hexagonal close-packed zirconium | MS2 | compression modulus 97 GPa [lab value: bulk modulus = 89.8 GPa]
HoPt3 (Pm-3m) | PBEsol | average volume per atom 16.6 A^3/atom [lab value: volume = 16.71 Å³/atom (diffraction)]
L21 MnRh2Sn | vdW-DF2 | spin contribution to the Rh magnetic moment 0.00 μ_B | spin contribution to the Mn magnetic moment 3.81 μ_B
As2Br3Cd4 (Pa-3) | AM05 | average volume per atom 28.7 A^3/atom [lab value: volume = 27.95 Å³/atom (150 K, diffraction)]
A15 Nb3Pb (Pm-3n) | r2SCANh | magnetization M 0.18 μB per atom
rock-salt rubidium iodide (Fm-3m), after r2SCAN+rVV10 structural relaxation | CAM-B3LYP | calculated bandgap energy 7.60 eV [lab value: band gap = 6.1 eV (rocksalt)]
europium hexaboride (Pm-3m) | r2SCAN | average volume per atom 10.2 A^3/atom [lab value: volume = 10.51 Å³/atom (diffraction)]
MgO (Fm-3m) | PET-OMat (a learned potential that was trained on PBE), at its own relaxed structure and not DFT's | average volume per atom 9.6 A^3/atom [lab value: volume = 9.35 Å³/atom (300 K, diffraction)]
H2Mg7O16Si4 (C2) | SCAN | E_form -2.88 eV/atom
monoclinic WO2 (P21/c) | LAK (remark: in its own antiferromagnetic order) | magnetization M 0.00 μB per atom
Cs2HgSe8Sn3 (P2_12_12_1) | rev-vdW-DF2 | a 7.990 Å | cell length b 12.603 Å | lattice constant c 18.613 Å [lab value: a = 7.92, b = 12.666, c = 18.538 Å (293 K, diffraction, on the paper's own axes)]
LaB6 (Pm-3m) | BLYP | average volume per atom 10.5 A^3/atom [lab value: volume = 10.26 Å³/atom (diffraction)]
inverse spinel nickel ferrite (Imma) | PBE+U | isotropic shear modulus 68.5 GPa | isotropic modulus of elasticity E 181 GPa | isotropic Poisson's ratio 0.325 [lab value: NiFe2O4 (Fd-3m): Young's modulus = 180 GPa, Poisson's ratio = 0.327 (polycrystal, 298 K); NiFe2O4 (trevorite, Fd-3m): shear modulus = 71.3 GPa (ultrasonic)]
rock-salt cobalt(II) oxide | r2SCAN0 | calculated minimum direct band gap 5.78 eV
ilmenite-type magnesium titanate | r2SCAN | cohesive energy E_coh 6.22 eV/atom
mercury(I) sulfate (P2/c) | r2SCAN | cohesive energy E_coh 3.20 eV/atom